Relaxed structures from a DFT study of Co on C's site in Si2CN4 (Aea2)

They can include metastable forms and reference structures, such as a clean host or a free molecule. Learned potentials proposed many of the starting structures, and made any amorphous part.

A periodic cell (C11CoN48Si24, charge +1), relaxed in HSE06 with forces of up to 0.15 eV/Å left:
84
Lattice="10.9346 0 0 5.4673 -6.963 -7.2743 5.4673 6.963 -7.2743" pbc="T T T"
C 16.352 0.035 -14.302
Co 10.408 -0.136 -13.557
N 19.882 -0.943 -12.352
C 19.271 0.107 -12.066
N 13.817 -1.187 -11.836
C 13.665 0.003 -11.85
N 13.503 1.192 -11.811
N 18.78 1.154 -11.83
Si 13.145 -4.167 -9.684
Si 7.695 -4.095 -9.723
Si 15.878 -2.855 -9.684
Si 10.425 -2.803 -9.691
Si 11.421 2.846 -9.705
Si 16.942 2.769 -9.736
Si 14.184 4.136 -9.694
Si 8.692 4.172 -9.696
N 10.763 -1.163 -9.472
C 16.464 -0.059 -9.501
C 10.899 0.029 -9.483
N 16.645 1.124 -9.546
N 11.019 1.222 -9.457
N 16.302 -1.244 -9.414
N 12.936 3.201 -8.957
N 15.678 3.637 -8.965
N 17.096 -3.851 -8.934
N 11.636 -3.767 -8.938
N 8.907 -3.162 -8.938
N 14.366 -3.202 -8.938
N 7.492 3.177 -8.945
N 10.213 3.83 -8.95
Si 11.449 -4.127 -7.267
Si 8.73 -2.824 -7.262
Si 14.182 -2.809 -7.278
Si 7.72 2.759 -7.284
Si 13.073 2.792 -7.298
Si 15.873 3.832 -7.302
Si 10.371 4.185 -7.273
Si 5.99 -4.095 -7.24
C 8.25 -0.03 -7.056
C 13.578 -0.024 -7.075
N 8.234 1.167 -7.093
N 13.402 1.159 -7.091
N 11.032 -5.739 -7.004
N 8.271 -1.227 -6.973
N 13.74 -1.209 -7.013
N 10.74 5.808 -6.991
N 5.367 5.479 -6.906
N 5.302 -5.588 -6.602
N 7.525 -3.834 -6.524
N 12.988 -3.815 -6.526
N 10.254 -3.128 -6.517
N 15.715 -3.085 -6.528
N 6.172 2.954 -6.519
N 11.603 3.226 -6.526
N 14.364 3.659 -6.527
N 8.861 3.804 -6.519
Si 14.293 4.205 -4.906
Si 7.665 -4.149 -4.831
Si 13.085 -4.098 -4.849
Si 4.916 -2.806 -4.831
Si 10.377 -2.735 -4.845
Si 6.019 2.754 -4.806
Si 11.497 2.894 -4.846
Si 8.721 4.149 -4.836
N 10.714 -1.093 -4.599
C 11.01 0.071 -4.601
N 11.319 1.233 -4.557
N 5.222 -1.188 -4.504
C 5.434 -0.012 -4.499
N 5.637 1.166 -4.427
N 6.143 -3.766 -4.103
N 11.599 -3.716 -4.103
N 3.41 -3.226 -4.09
N 8.867 -3.139 -4.103
N 7.525 3.159 -4.086
N 12.975 3.451 -4.085
N 4.812 3.786 -4.101
N 10.233 3.774 -4.088
N 2.65 1.231 -2.377
C 2.728 0.034 -2.312
N 2.806 -1.163 -2.218
N 8.476 -1.192 -2.074
C 8.247 -0.014 -2.142
N 8.029 1.164 -2.145

A periodic cell (C11CoN48Si24, charge +1), relaxed in HSE06:
84
Lattice="10.9346 0 0 5.4673 -6.963 -7.2743 5.4673 6.963 -7.2743" pbc="T T T"
C 16.36 0.031 -14.308
Co 10.319 -0.108 -13.455
N 19.794 -0.991 -12.287
C 19.208 0.074 -12.017
C 13.663 0.011 -11.862
N 13.812 -1.18 -11.846
N 18.763 1.148 -11.809
N 13.501 1.199 -11.825
Si 13.151 -4.165 -9.686
Si 7.695 -4.097 -9.717
Si 10.432 -2.805 -9.699
Si 15.877 -2.845 -9.69
Si 11.427 2.847 -9.709
Si 16.946 2.776 -9.736
Si 14.184 4.136 -9.695
Si 8.697 4.169 -9.698
N 10.768 -1.164 -9.483
C 10.911 0.027 -9.491
C 16.45 -0.045 -9.499
N 16.645 1.135 -9.537
N 11.038 1.219 -9.467
N 16.273 -1.227 -9.418
N 12.939 3.202 -8.957
N 15.68 3.642 -8.965
N 11.642 -3.768 -8.942
N 17.107 -3.814 -8.944
N 8.917 -3.163 -8.947
N 14.369 -3.202 -8.939
N 7.494 3.182 -8.946
N 10.216 3.823 -8.95
Si 6.002 -4.079 -7.252
Si 11.456 -4.129 -7.271
Si 8.742 -2.817 -7.272
Si 14.184 -2.812 -7.279
Si 7.722 2.766 -7.287
Si 13.071 2.79 -7.298
Si 15.87 3.825 -7.302
Si 10.375 4.182 -7.274
C 8.269 -0.018 -7.066
C 13.573 -0.026 -7.077
N 8.24 1.179 -7.094
N 13.399 1.158 -7.086
N 11.047 -5.744 -7.009
N 8.304 -1.213 -6.991
N 13.735 -1.211 -7.021
N 10.744 5.806 -6.997
N 5.458 5.447 -6.902
N 5.319 -5.548 -6.681
N 7.537 -3.808 -6.531
N 12.993 -3.823 -6.525
N 10.262 -3.131 -6.522
N 15.718 -3.077 -6.53
N 6.173 2.953 -6.516
N 11.601 3.221 -6.524
N 14.362 3.659 -6.528
N 8.862 3.809 -6.522
Si 14.275 4.175 -4.894
Si 7.665 -4.14 -4.843
Si 13.089 -4.103 -4.848
Si 4.918 -2.808 -4.834
Si 10.38 -2.743 -4.849
Si 6.027 2.749 -4.802
Si 11.486 2.885 -4.845
Si 8.721 4.157 -4.84
N 10.715 -1.104 -4.596
C 10.993 0.064 -4.601
N 11.283 1.23 -4.558
N 5.213 -1.188 -4.502
C 5.434 -0.015 -4.495
N 5.645 1.163 -4.423
N 6.15 -3.757 -4.103
N 11.603 -3.718 -4.104
N 3.413 -3.231 -4.091
N 8.871 -3.139 -4.104
N 7.531 3.161 -4.088
N 12.972 3.408 -4.086
N 4.815 3.783 -4.111
N 10.233 3.785 -4.093
C 2.725 0.03 -2.297
N 2.632 1.226 -2.345
N 2.817 -1.166 -2.217
N 8.03 1.163 -2.156
N 8.487 -1.191 -2.065
C 8.253 -0.013 -2.144

A periodic cell (C11CoN48Si24, charge +1, net moment 4 μB), relaxed in HSE06 with forces of up to 0.15 eV/Å left:
84
Lattice="10.9346 0 0 5.4673 -6.963 -7.2743 5.4673 6.963 -7.2743" pbc="T T T"
C 16.385 0.018 -14.313
Co 10.073 -0.022 -13.398
N 19.717 -1.046 -12.252
C 19.17 0.038 -11.981
N 13.821 -1.19 -11.856
C 13.678 -0.001 -11.877
N 13.53 1.189 -11.838
N 18.836 1.164 -11.843
Si 13.154 -4.161 -9.701
Si 7.698 -4.111 -9.719
Si 10.433 -2.817 -9.702
Si 15.884 -2.829 -9.703
Si 11.455 2.827 -9.709
Si 16.945 2.81 -9.713
Si 14.198 4.145 -9.698
Si 8.727 4.165 -9.701
N 10.785 -1.178 -9.498
C 10.923 0.013 -9.493
C 16.43 -0.017 -9.497
N 11.04 1.206 -9.46
N 16.606 1.169 -9.519
N 16.271 -1.204 -9.437
N 17.112 -3.803 -8.958
N 8.914 -3.163 -8.953
N 14.376 -3.2 -8.95
N 7.52 3.177 -8.959
N 12.974 3.173 -8.965
N 15.716 3.745 -8.957
N 10.248 3.815 -8.961
N 11.646 -3.774 -8.946
Si 6.013 -4.132 -7.282
Si 11.457 -4.138 -7.276
Si 8.738 -2.818 -7.276
Si 14.204 -2.828 -7.285
Si 7.718 2.787 -7.292
Si 13.113 2.78 -7.3
Si 15.889 4.006 -7.284
Si 10.406 4.167 -7.282
C 8.234 -0.018 -7.057
C 13.63 -0.035 -7.058
N 13.446 1.148 -7.065
N 8.171 1.179 -7.071
N 11.055 -5.754 -7.007
N 8.298 -1.214 -6.997
N 13.805 -1.219 -7
N 10.791 5.79 -7.006
N 5.39 -5.697 -6.883
N 5.358 5.658 -6.859
N 7.535 -3.825 -6.539
N 12.994 -3.817 -6.529
N 15.724 -3.166 -6.53
N 10.261 -3.142 -6.526
N 6.185 3.07 -6.538
N 11.627 3.197 -6.536
N 14.377 3.687 -6.538
N 8.893 3.799 -6.534
Si 10.382 -2.756 -4.853
Si 11.487 2.864 -4.856
Si 14.27 4.125 -4.894
Si 8.734 4.152 -4.856
Si 7.681 -4.156 -4.85
Si 13.097 -4.074 -4.849
Si 4.944 -2.822 -4.849
Si 6.034 2.773 -4.843
N 5.275 -1.2 -4.568
N 10.721 -1.122 -4.6
C 5.471 -0.019 -4.583
C 10.984 0.049 -4.605
N 11.257 1.217 -4.561
N 5.662 1.162 -4.541
N 6.157 -3.794 -4.113
N 11.61 -3.726 -4.102
N 3.433 -3.22 -4.099
N 8.879 -3.154 -4.105
N 7.534 3.166 -4.102
N 12.975 3.358 -4.093
N 4.811 3.76 -4.106
N 10.247 3.788 -4.105
C 2.743 0.023 -2.279
N 2.638 1.219 -2.306
N 2.85 -1.172 -2.218
C 8.22 -0.012 -2.164
N 8.026 1.17 -2.168
N 8.411 -1.195 -2.094

A periodic cell (C11CoN48Si24, charge +3), relaxed in DD-RSH-CAM with forces of up to 0.11 eV/Å left:
84
Lattice="10.9346 0 0 5.4673 -6.963 -7.2743 5.4673 6.963 -7.2743" pbc="T T T"
C 16.37 0.02 -14.345
Co 10.434 -0.124 -13.565
N 19.868 -0.943 -12.376
C 19.292 0.118 -12.094
N 13.911 -1.167 -11.869
C 13.685 0.004 -11.879
N 18.838 1.174 -11.87
N 13.45 1.176 -11.841
Si 13.137 -4.165 -9.691
Si 7.685 -4.084 -9.717
Si 10.421 -2.813 -9.701
Si 15.864 -2.85 -9.682
Si 11.439 2.843 -9.704
Si 16.964 2.772 -9.732
Si 14.203 4.114 -9.69
Si 8.711 4.171 -9.695
N 16.728 1.11 -9.555
N 10.707 -1.156 -9.491
C 10.918 0.019 -9.498
C 16.444 -0.047 -9.512
N 11.124 1.194 -9.475
N 16.171 -1.205 -9.432
N 15.675 3.594 -8.956
N 17.112 -3.779 -8.921
N 11.649 -3.741 -8.933
N 14.377 -3.255 -8.926
N 8.928 -3.204 -8.93
N 7.488 3.224 -8.935
N 12.932 3.232 -8.94
N 10.206 3.77 -8.936
Si 11.476 -4.132 -7.266
Si 8.753 -2.836 -7.262
Si 14.19 -2.806 -7.278
Si 7.699 2.765 -7.285
Si 13.069 2.795 -7.284
Si 15.86 3.819 -7.293
Si 10.362 4.166 -7.27
Si 5.991 -4.069 -7.233
N 13.794 -1.185 -7.097
C 8.283 -0.027 -7.089
C 13.567 -0.018 -7.115
N 13.325 1.147 -7.1
N 8.145 1.153 -7.129
N 11.152 -5.777 -7.045
N 8.426 -1.207 -7.011
N 10.657 5.817 -7.047
N 5.292 5.484 -6.909
N 5.317 -5.57 -6.609
N 7.52 -3.785 -6.515
N 12.981 -3.766 -6.514
N 10.25 -3.2 -6.502
N 15.704 -3.097 -6.513
N 6.175 2.982 -6.509
N 11.61 3.255 -6.514
N 14.364 3.629 -6.514
N 8.872 3.762 -6.506
Si 14.286 4.208 -4.908
Si 7.655 -4.142 -4.841
Si 13.108 -4.09 -4.848
Si 4.917 -2.792 -4.83
Si 10.391 -2.769 -4.847
Si 6.021 2.767 -4.808
Si 11.506 2.893 -4.845
Si 8.738 4.137 -4.835
N 10.695 -1.102 -4.632
C 10.992 0.058 -4.632
N 11.303 1.214 -4.59
N 5.242 -1.174 -4.52
C 5.469 -0.006 -4.513
N 5.689 1.162 -4.44
N 6.158 -3.733 -4.091
N 11.623 -3.71 -4.093
N 3.42 -3.207 -4.082
N 8.891 -3.189 -4.094
N 7.514 3.2 -4.078
N 12.977 3.433 -4.08
N 10.232 3.742 -4.076
N 4.8 3.77 -4.1
C 2.736 0.039 -2.29
N 2.547 1.217 -2.348
N 2.923 -1.138 -2.199
C 8.237 -0.026 -2.2
N 7.951 1.132 -2.205
N 8.528 -1.185 -2.146

A periodic cell (C11CoN48Si24, charge +3), relaxed in DD-RSH-CAM with forces of up to 0.16 eV/Å left:
84
Lattice="10.9346 0 0 5.4673 -6.963 -7.2743 5.4673 6.963 -7.2743" pbc="T T T"
C 16.387 0.013 -14.339
Co 10.613 -0.124 -12.872
N 19.799 -1.017 -12.141
C 13.617 -0.005 -11.952
C 19.203 0.061 -11.993
N 13.313 1.155 -11.999
N 13.824 -1.175 -11.891
N 18.828 1.163 -11.883
Si 13.152 -4.179 -9.702
Si 7.693 -4.106 -9.703
Si 10.444 -2.826 -9.712
Si 15.849 -2.816 -9.695
Si 11.424 2.836 -9.715
Si 16.956 2.774 -9.722
Si 14.183 4.119 -9.686
Si 8.706 4.169 -9.702
N 16.691 1.131 -9.57
N 10.779 -1.178 -9.547
N 16.192 -1.193 -9.482
C 10.931 0.005 -9.533
C 16.435 -0.029 -9.54
N 11.073 1.189 -9.548
N 8.932 -3.185 -8.956
N 12.929 3.201 -8.954
N 15.674 3.626 -8.961
N 10.209 3.786 -8.952
N 11.652 -3.776 -8.95
N 17.104 -3.751 -8.947
N 14.367 -3.224 -8.941
N 7.488 3.214 -8.945
Si 11.481 -4.164 -7.291
Si 6.03 -3.925 -7.269
Si 8.784 -2.791 -7.294
Si 14.165 -2.789 -7.297
Si 7.718 2.774 -7.299
Si 13.071 2.795 -7.298
Si 15.856 3.808 -7.304
Si 10.366 4.184 -7.292
N 13.755 -1.179 -7.075
C 8.324 0.004 -7.096
C 13.563 -0.007 -7.084
N 8.2 1.184 -7.121
N 11.132 -5.78 -7.027
N 8.479 -1.174 -7.015
N 13.343 1.163 -7.032
N 10.714 5.804 -7.04
N 5.458 5.447 -6.897
N 5.515 -5.521 -6.657
N 12.987 -3.783 -6.527
N 7.529 -3.692 -6.524
N 10.267 -3.199 -6.522
N 15.686 -3.088 -6.518
N 6.181 2.994 -6.519
N 11.603 3.242 -6.524
N 14.353 3.678 -6.525
N 8.868 3.793 -6.526
Si 7.64 -4.125 -4.864
Si 13.11 -4.094 -4.864
Si 10.365 -2.885 -4.866
Si 11.494 2.965 -4.864
Si 8.714 4.145 -4.86
Si 14.273 4.155 -4.882
Si 4.908 -2.781 -4.826
Si 6.032 2.742 -4.818
N 10.693 -1.13 -4.602
C 10.946 0.04 -4.616
N 11.211 1.21 -4.564
N 5.23 -1.176 -4.539
C 5.451 -0.01 -4.532
N 5.666 1.157 -4.465
N 6.136 -3.761 -4.117
N 11.629 -3.712 -4.096
N 3.414 -3.221 -4.092
N 8.884 -3.206 -4.095
N 7.523 3.181 -4.094
N 12.97 3.355 -4.089
N 4.819 3.768 -4.123
N 10.216 3.752 -4.09
C 2.706 0.026 -2.289
N 2.512 1.205 -2.311
N 2.869 -1.154 -2.244
C 8.262 -0.024 -2.202
N 8.042 1.145 -2.213
N 8.52 -1.193 -2.149

A periodic cell (C11CoN48Si24, charge +2, net moment 1 μB), relaxed in DD-RSH-CAM with forces of up to 0.12 eV/Å left:
84
Lattice="10.9346 0 0 5.4673 -6.963 -7.2743 5.4673 6.963 -7.2743" pbc="T T T"
C 16.375 0.016 -14.332
Co 10.601 -0.139 -12.851
N 19.786 -1.018 -12.132
C 19.191 0.061 -11.981
N 13.317 1.158 -11.975
N 13.792 -1.182 -11.893
C 13.604 -0.007 -11.941
N 18.817 1.164 -11.87
Si 13.147 -4.178 -9.684
Si 7.685 -4.111 -9.698
Si 10.432 -2.826 -9.7
Si 15.849 -2.819 -9.697
Si 11.42 2.843 -9.703
Si 16.942 2.776 -9.725
Si 14.179 4.126 -9.681
Si 8.693 4.169 -9.685
N 16.674 1.131 -9.55
N 10.774 -1.174 -9.547
C 10.922 0.01 -9.526
C 16.43 -0.032 -9.513
N 11.061 1.194 -9.538
N 16.198 -1.197 -9.441
N 11.644 -3.77 -8.936
N 17.099 -3.751 -8.928
N 8.924 -3.185 -8.944
N 14.367 -3.223 -8.927
N 7.475 3.209 -8.934
N 12.92 3.211 -8.945
N 15.666 3.621 -8.944
N 10.2 3.786 -8.938
Si 11.456 -4.147 -7.269
Si 6.027 -3.933 -7.256
Si 8.774 -2.792 -7.28
Si 14.158 -2.792 -7.283
Si 7.713 2.779 -7.286
Si 13.061 2.798 -7.287
Si 15.844 3.804 -7.29
Si 10.371 4.174 -7.271
N 8.401 -1.176 -7.059
N 13.769 -1.181 -7.055
C 8.293 0.006 -7.103
C 13.583 -0.007 -7.097
N 8.195 1.19 -7.111
N 13.39 1.166 -7.101
N 11.101 -5.772 -7.025
N 10.72 5.804 -7.034
N 5.453 5.444 -6.892
N 5.511 -5.531 -6.648
N 12.975 -3.785 -6.516
N 7.521 -3.699 -6.507
N 10.253 -3.175 -6.508
N 15.685 -3.094 -6.507
N 6.172 2.991 -6.504
N 11.599 3.229 -6.509
N 14.347 3.672 -6.506
N 8.865 3.796 -6.513
Si 14.246 4.144 -4.862
Si 7.65 -4.116 -4.842
Si 13.085 -4.084 -4.847
Si 4.897 -2.788 -4.814
Si 10.38 -2.766 -4.844
Si 6.026 2.745 -4.803
Si 11.465 2.855 -4.842
Si 8.719 4.136 -4.84
N 10.699 -1.125 -4.618
C 10.954 0.041 -4.622
N 11.216 1.206 -4.583
N 5.217 -1.178 -4.529
C 5.44 -0.012 -4.525
N 5.657 1.155 -4.464
N 6.129 -3.758 -4.106
N 11.606 -3.723 -4.092
N 3.407 -3.226 -4.076
N 8.881 -3.197 -4.08
N 7.515 3.177 -4.076
N 12.957 3.348 -4.073
N 4.808 3.767 -4.112
N 10.224 3.779 -4.087
C 2.703 0.024 -2.266
N 2.544 1.208 -2.269
N 2.851 -1.159 -2.22
C 8.255 -0.022 -2.175
N 8.025 1.146 -2.188
N 8.504 -1.19 -2.101

A periodic cell (C11CoN48Si24, charge +2, net moment 1 μB), relaxed in DD-RSH-CAM:
84
Lattice="10.9346 0 0 5.4673 -6.963 -7.2743 5.4673 6.963 -7.2743" pbc="T T T"
C 16.375 0.017 -14.333
Co 10.665 -0.173 -12.798
N 19.799 -1.016 -12.129
C 19.205 0.063 -11.987
N 13.284 1.15 -11.985
N 13.802 -1.179 -11.887
C 13.596 -0.008 -11.942
N 18.819 1.163 -11.88
Si 13.149 -4.178 -9.684
Si 7.683 -4.11 -9.701
Si 10.433 -2.826 -9.7
Si 15.849 -2.82 -9.696
Si 11.417 2.846 -9.704
Si 16.942 2.777 -9.724
Si 14.178 4.125 -9.685
Si 8.69 4.172 -9.687
N 10.778 -1.173 -9.552
C 10.921 0.011 -9.53
C 16.43 -0.031 -9.515
N 16.676 1.131 -9.547
N 11.056 1.195 -9.546
N 16.196 -1.197 -9.449
N 11.645 -3.771 -8.936
N 17.099 -3.754 -8.93
N 8.924 -3.188 -8.945
N 14.365 -3.221 -8.928
N 7.474 3.213 -8.931
N 12.918 3.214 -8.945
N 15.664 3.623 -8.946
N 10.197 3.788 -8.938
Si 11.459 -4.147 -7.269
Si 6.023 -3.925 -7.255
Si 8.775 -2.793 -7.281
Si 14.157 -2.788 -7.284
Si 7.712 2.777 -7.286
Si 13.057 2.799 -7.287
Si 15.843 3.807 -7.291
Si 10.368 4.176 -7.27
N 8.407 -1.178 -7.061
N 13.756 -1.18 -7.063
C 8.291 0.003 -7.102
C 13.575 -0.005 -7.099
N 8.184 1.187 -7.106
N 13.385 1.169 -7.098
N 11.103 -5.771 -7.024
N 10.717 5.805 -7.035
N 5.462 5.439 -6.88
N 5.533 -5.543 -6.638
N 12.976 -3.783 -6.516
N 7.523 -3.705 -6.508
N 10.254 -3.178 -6.509
N 15.68 -3.089 -6.507
N 6.173 2.996 -6.503
N 11.595 3.229 -6.51
N 14.343 3.678 -6.511
N 8.861 3.797 -6.512
Si 14.248 4.147 -4.865
Si 7.647 -4.115 -4.842
Si 13.086 -4.086 -4.848
Si 4.896 -2.783 -4.817
Si 10.381 -2.769 -4.845
Si 6.026 2.747 -4.803
Si 11.464 2.853 -4.843
Si 8.722 4.136 -4.84
N 10.698 -1.127 -4.618
C 10.952 0.039 -4.623
N 11.212 1.205 -4.585
N 5.214 -1.174 -4.521
C 5.437 -0.008 -4.519
N 5.655 1.159 -4.459
N 6.129 -3.753 -4.106
N 11.606 -3.727 -4.092
N 3.407 -3.225 -4.077
N 8.884 -3.205 -4.081
N 7.515 3.18 -4.077
N 12.957 3.351 -4.076
N 4.81 3.773 -4.112
N 10.224 3.774 -4.086
C 2.701 0.027 -2.264
N 2.536 1.209 -2.262
N 2.856 -1.155 -2.223
C 8.252 -0.023 -2.18
N 8.028 1.146 -2.187
N 8.497 -1.192 -2.112

A periodic cell (C11CoN48Si24, charge +1, net moment 2 μB), relaxed in DD-RSH-CAM with forces of up to 0.13 eV/Å left:
84
Lattice="10.9346 0 0 5.4673 -6.963 -7.2743 5.4673 6.963 -7.2743" pbc="T T T"
C 16.378 0.02 -14.335
Co 10.376 -0.188 -13.479
N 19.808 -0.988 -12.298
C 19.228 0.081 -12.032
N 13.827 -1.172 -11.883
C 13.663 0.01 -11.902
N 13.471 1.187 -11.885
N 18.82 1.163 -11.864
Si 13.154 -4.169 -9.681
Si 7.691 -4.102 -9.703
Si 10.432 -2.815 -9.693
Si 15.871 -2.835 -9.688
Si 11.428 2.84 -9.701
Si 16.942 2.78 -9.72
Si 14.186 4.126 -9.686
Si 8.698 4.17 -9.683
N 16.683 1.127 -9.561
N 10.756 -1.167 -9.519
N 16.228 -1.206 -9.457
C 10.917 0.016 -9.514
C 16.446 -0.038 -9.524
N 11.065 1.198 -9.502
N 15.658 3.607 -8.953
N 11.65 -3.76 -8.929
N 17.115 -3.768 -8.928
N 8.926 -3.186 -8.936
N 14.376 -3.221 -8.924
N 7.484 3.203 -8.931
N 12.927 3.216 -8.944
N 10.206 3.788 -8.933
Si 11.459 -4.139 -7.263
Si 8.751 -2.812 -7.268
Si 14.182 -2.801 -7.274
Si 7.711 2.779 -7.276
Si 13.086 2.796 -7.29
Si 15.893 3.881 -7.299
Si 10.381 4.171 -7.266
Si 5.995 -4.046 -7.243
N 13.768 -1.191 -7.055
C 8.273 -0.01 -7.093
C 13.583 -0.017 -7.102
N 8.181 1.176 -7.113
N 13.386 1.155 -7.11
N 5.616 5.445 -7.087
N 11.095 -5.766 -7.032
N 8.373 -1.194 -7.035
N 10.738 5.804 -7.036
N 5.351 -5.556 -6.735
N 7.519 -3.755 -6.514
N 12.98 -3.785 -6.511
N 10.251 -3.172 -6.506
N 15.696 -3.097 -6.502
N 6.18 2.991 -6.495
N 11.618 3.232 -6.513
N 14.373 3.661 -6.526
N 8.88 3.784 -6.508
Si 14.271 4.145 -4.896
Si 7.662 -4.133 -4.84
Si 13.092 -4.076 -4.842
Si 4.917 -2.798 -4.818
Si 10.38 -2.757 -4.843
Si 6.03 2.754 -4.802
Si 11.481 2.87 -4.845
Si 8.726 4.153 -4.837
N 10.713 -1.112 -4.627
C 10.982 0.051 -4.629
N 11.26 1.212 -4.591
N 5.225 -1.178 -4.523
C 5.449 -0.011 -4.519
N 5.668 1.156 -4.456
N 6.15 -3.752 -4.093
N 11.611 -3.715 -4.09
N 3.417 -3.225 -4.073
N 8.878 -3.162 -4.091
N 7.522 3.186 -4.072
N 12.97 3.384 -4.079
N 4.803 3.763 -4.099
N 10.23 3.767 -4.082
C 2.724 0.03 -2.287
N 2.578 1.216 -2.313
N 2.873 -1.152 -2.235
C 8.253 -0.019 -2.17
N 8.019 1.149 -2.187
N 8.501 -1.187 -2.087

A periodic cell (C11CoN48Si24, net moment 3 μB), relaxed in DD-RSH-CAM:
84
Lattice="10.9346 0 0 5.4673 -6.963 -7.2743 5.4673 6.963 -7.2743" pbc="T T T"
C 16.39 0.009 -14.352
Co 10.316 -0.162 -13.425
N 19.682 -1.068 -12.15
C 19.171 0.026 -11.963
N 13.877 -1.154 -11.879
C 13.669 0.02 -11.919
N 13.45 1.193 -11.91
N 18.8 1.14 -11.841
Si 13.169 -4.154 -9.688
Si 7.686 -4.114 -9.695
Si 10.439 -2.829 -9.705
Si 15.881 -2.822 -9.693
Si 11.441 2.839 -9.707
Si 16.932 2.801 -9.711
Si 14.194 4.131 -9.691
Si 8.7 4.154 -9.687
N 10.764 -1.175 -9.537
N 16.221 -1.186 -9.486
C 10.933 0.007 -9.539
C 16.425 -0.015 -9.526
N 11.092 1.188 -9.527
N 16.639 1.154 -9.533
N 15.666 3.652 -8.951
N 11.664 -3.759 -8.929
N 17.13 -3.723 -8.932
N 8.939 -3.201 -8.942
N 14.384 -3.2 -8.929
N 7.485 3.197 -8.932
N 12.938 3.214 -8.943
N 10.209 3.771 -8.935
Si 11.476 -4.144 -7.266
Si 8.759 -2.814 -7.277
Si 14.186 -2.794 -7.271
Si 7.7 2.78 -7.272
Si 13.106 2.807 -7.285
Si 15.929 3.954 -7.282
Si 10.385 4.158 -7.271
Si 5.972 -4.032 -7.243
N 11.109 -5.777 -7.053
N 8.422 -1.183 -7.066
N 13.688 -1.198 -7.078
C 8.315 0.001 -7.113
C 13.555 -0.016 -7.11
N 8.226 1.186 -7.125
N 13.398 1.162 -7.104
N 5.693 5.449 -7.05
N 10.744 5.795 -7.054
N 5.271 -5.475 -6.812
N 12.994 -3.799 -6.51
N 7.517 -3.721 -6.522
N 10.258 -3.188 -6.511
N 15.709 -2.999 -6.509
N 6.169 2.935 -6.502
N 11.623 3.227 -6.512
N 14.382 3.667 -6.523
N 8.883 3.784 -6.509
Si 7.651 -4.123 -4.861
Si 14.262 4.124 -4.887
Si 13.104 -4.122 -4.839
Si 4.909 -2.784 -4.82
Si 10.388 -2.783 -4.846
Si 6.04 2.745 -4.812
Si 11.481 2.853 -4.843
Si 8.735 4.165 -4.842
N 10.716 -1.135 -4.636
C 10.966 0.032 -4.639
N 11.22 1.198 -4.606
N 5.166 -1.163 -4.459
C 5.458 -0.011 -4.469
N 5.747 1.141 -4.41
N 6.154 -3.726 -4.092
N 11.619 -3.729 -4.091
N 3.42 -3.245 -4.074
N 8.885 -3.181 -4.095
N 7.526 3.21 -4.076
N 12.977 3.318 -4.082
N 4.803 3.732 -4.099
N 10.238 3.769 -4.088
C 2.711 0.014 -2.264
N 2.551 1.198 -2.268
N 2.883 -1.166 -2.24
C 8.249 -0.006 -2.198
N 8.05 1.169 -2.204
N 8.448 -1.182 -2.142

A periodic cell (C11CoN48Si24, charge -1, net moment 2 μB), relaxed in DD-RSH-CAM with forces of up to 0.39 eV/Å left:
84
Lattice="10.9346 0 0 5.4673 -6.963 -7.2743 5.4673 6.963 -7.2743" pbc="T T T"
C 16.405 -0.009 -14.364
Co 10.706 -0.019 -13.832
N 13.417 1.189 -11.96
N 19.364 -1.197 -11.908
N 13.947 -1.135 -11.877
C 13.678 0.022 -11.943
C 19.12 -0.029 -11.91
N 18.899 1.144 -11.887
Si 7.674 -4.13 -9.693
Si 13.175 -4.139 -9.695
Si 10.434 -2.846 -9.714
Si 15.867 -2.786 -9.72
Si 11.45 2.827 -9.704
Si 16.927 2.826 -9.691
Si 8.701 4.143 -9.679
Si 14.216 4.136 -9.674
N 10.744 -1.186 -9.528
N 16.158 -1.148 -9.515
C 10.942 -0.01 -9.545
C 16.389 0.018 -9.537
N 11.139 1.167 -9.527
N 16.62 1.181 -9.524
N 11.672 -3.757 -8.927
N 17.148 -3.622 -8.948
N 8.944 -3.236 -8.94
N 14.384 -3.177 -8.933
N 7.492 3.185 -8.929
N 12.942 3.226 -8.941
N 15.683 3.691 -8.921
N 10.212 3.751 -8.933
Si 11.499 -4.157 -7.267
Si 5.945 -3.893 -7.27
Si 8.77 -2.833 -7.281
Si 14.178 -2.766 -7.27
Si 7.675 2.749 -7.268
Si 13.125 2.835 -7.277
Si 10.375 4.137 -7.268
N 8.297 1.173 -7.169
Si 15.979 4.01 -7.212
N 11.16 -5.8 -7.067
N 16.013 -5.285 -7.071
N 8.469 -1.196 -7.079
N 13.619 -1.183 -7.126
C 8.368 -0.011 -7.141
C 13.528 0.004 -7.124
N 13.406 1.184 -7.087
N 10.718 5.784 -7.072
N 5.835 5.334 -6.789
N 13.003 -3.784 -6.505
N 7.493 -3.69 -6.52
N 10.255 -3.238 -6.505
N 15.714 -2.864 -6.489
N 6.135 2.768 -6.526
N 11.623 3.222 -6.51
N 14.381 3.693 -6.514
N 8.87 3.762 -6.513
Si 7.644 -4.118 -4.862
Si 14.24 4.107 -4.869
Si 8.726 4.171 -4.857
Si 13.136 -4.162 -4.836
Si 10.401 -2.826 -4.841
Si 4.909 -2.746 -4.791
Si 6.032 2.743 -4.827
Si 11.469 2.822 -4.847
N 10.73 -1.176 -4.652
C 10.932 -0.001 -4.661
N 11.134 1.174 -4.637
C 5.482 0 -4.373
N 5.207 -1.157 -4.347
N 5.759 1.152 -4.316
N 11.637 -3.753 -4.086
N 6.145 -3.737 -4.096
N 3.419 -3.223 -4.07
N 8.894 -3.206 -4.084
N 7.514 3.234 -4.081
N 12.979 3.198 -4.093
N 4.785 3.698 -4.088
N 10.234 3.761 -4.1
N 2.889 -1.173 -2.214
N 8.434 -1.17 -2.198
C 2.669 -0.003 -2.205
C 8.253 0.008 -2.225
N 2.453 1.173 -2.169
N 8.066 1.186 -2.221
